DFT results

[HSE] Au4Cd2Sn3BiSb2 (I-42m): theoretical band gap = 0.00 eV
[HISS] chalcopyrite CdSnAs₂ (I-42d, No. 122), ε_biax = -1% in the (100) plane: theoretical band gap = 0.66 eV [lab value: unstrained CdSnAs2 (I-42d): band gap 0.26 eV]
[HSE06+D3] S (Cmme, No. 67), P = 0.5 GPa: volume = 24.6 Å³ per atom [lab value: S (Fddd) at ambient pressure: volume 25.76 Å³/atom (298 K, diffraction)]
[PET-OMat-S (machine-learned potential)] GeSn9 (R3m): shear modulus (Hill average) = 19.66 GPa, Young's modulus (Hill average) = 49.97 GPa, elastic constant C11 = 66.20 GPa, elastic constant C12 = 24.07 GPa, elastic constant C13 = 18.34 GPa, elastic constant C33 = 72.98 GPa